Calculated properties

GGA-PBE gives L11 PtCu (on the lattice of RhPt) a calculated band gap of 0.00 eV.
GGA-PBEsol gives BiCe₂O₂ in I4/mmm (+3% biaxial strain in the (100) plane) (remark: doubtful) a DOS near EF (about ±0.2 eV) of 2.181 states/eV per atom.
GGA-PBE predicts that yttrium tantalate (YTaO₄) in P4̄m2 (at 5 GPa) has a cell volume per atom of 11.4 A^3/atom. Experiment gives YTaO4 (P2/c) at ambient pressure a volume of 12.22 Å³/atom (diffraction).
GGA-PBEsol predicts that Ta₂ScYO₈ in P2 (-1.6% uniaxial strain along [010]) (remark: doubtful) has a conduction-band effective mass of 4.04 m₀.
r²SCAN predicts that MnAgNaO₂ in Cccm has a maximum local spin moment of 4.230 μB.
GGA-PBE predicts that PbHf in Pm3̄m has a cell volume per atom of 23.7 A^3/atom.
GFN1-xTB (tight binding) gives CuAu-ordered AlGaAs₂ in P4̄m2 (remark: without LO-TO splitting) a highest optical phonon frequency at Γ of 328 cm-1.
Stillinger-Weber (force field) predicts that ZnHg₂S₂Se in P3m1 (-2% uniaxial strain along [1-100]) has an E_strain of 2.091 meV atom⁻¹ and a tension-positive uniaxial stress of -1.345 GPa.
MACE-MPA-0 (machine-learned potential) gives ZnMgSe₂ in R3m a lowest Γ-point phonon frequency excluding acoustic modes (imaginary reported as negative) of 52.54 cm-1.
GGA-PBEsol predicts that Sn₂ScKO₆ in P4/mmm has a lowest Γ-point phonon frequency excluding acoustic modes (imaginary reported as negative) of -266.5 cm-1.
LDA predicts that MnFe2 in P-3m1 (-1.5% biaxial strain in the (0001) plane) has a DOS near EF (about ±0.2 eV) of 1.543 states/eV per atom, a mean magnitude of the group velocity on the Fermi surface of 3.117 10⁵ m/s, an E_strain of 11.16 meV atom⁻¹ and a mean in-plane normal stress in the tension-positive convention of -12.29 GPa.
MACE-MPA-0 (machine-learned potential) predicts that Zr₂HfBa₃O₉ in Cmmm has a cell volume per atom of 15.2 A^3/atom.
GGA-PBEsol predicts that Pt₆Pd₂GeSi₇ in Pm (on the lattice of Pd2Ni6GeSi7) (remark: doubtful: the result may have an error that comes from the set-up or the analysis) has a Pt-site bond distance averaged over the first neighbor shell of 2.516 Å.
GW (G₀W₀@PBE) gives SiZrO4 in I-4m2 (-3.6% biaxial strain in the (001) plane, other dimensions held) a calculated band gap of 5.30 eV. Experiment gives unstrained SiZrO4 (amorphous) a band gap of 6.0 eV.
GGA-PBE gives Co₁₂WNbTa₂ in I4/mmm (+1.6% biaxial strain in the (001) plane) a DOS near EF (about ±0.4 eV) of 0.982 states/eV per atom.
GGA-PBEsol gives aluminum phosphate (AlPO₄) in Pnma a formation energy from the elements of -2.68 eV/atom. As measured, AlPO4 (phase not stated) has a formation enthalpy of -1733.8 kJ/mol (single crystal, 298 K).
MACE-MPA-0 (machine-learned potential) gives MgCaAsI in Pmm2 (remark: without LO-TO splitting) a highest optical phonon frequency at Γ of 359 cm-1.
rev-vdW-DF2 predicts that SnGePb₈ in R3m has a cell volume per atom of 40.6 A^3/atom.
rigid-ion Morse (force field) gives Sc₂Zn₂O₅ in P6₃/mmc (-1.5% biaxial strain in the (11-20) plane) an E_strain of 3.368 meV atom⁻¹ and a mean in-plane normal stress in the tension-positive convention of -2.883 GPa.
r²SCAN predicts that TaTiSi₂ in P4/mmm has a B0 of 144 GPa.
GFN1-xTB (tight binding) gives a sheet of Mo2Se3S a calculated band gap of 1.28 eV.
GGA-PBEsol gives Ti₂WHfSi₄ in Pm (-3% biaxial strain in the (001) plane) a DOS near EF (about ±0.2 eV) of 0.491 states/eV per atom, an E_strain of 26.11 meV atom⁻¹ and a mean in-plane normal stress in the tension-positive convention of -9.216 GPa.
GW (G₀W₀@PBE) gives W3MoS8 in Pmm2 (-3.6% biaxial strain in the (010) plane) a calculated Eg^dir of 1.580 eV. In the lab, Mo0.25W0.75S2 (alloy, P63/mmc) shows a band gap of 2.27 eV (1 layer, 300 K, scanning tunnelling spectroscopy).
LDA gives GaInSe₃ in Cm a cell volume per atom of 23.6 A^3/atom.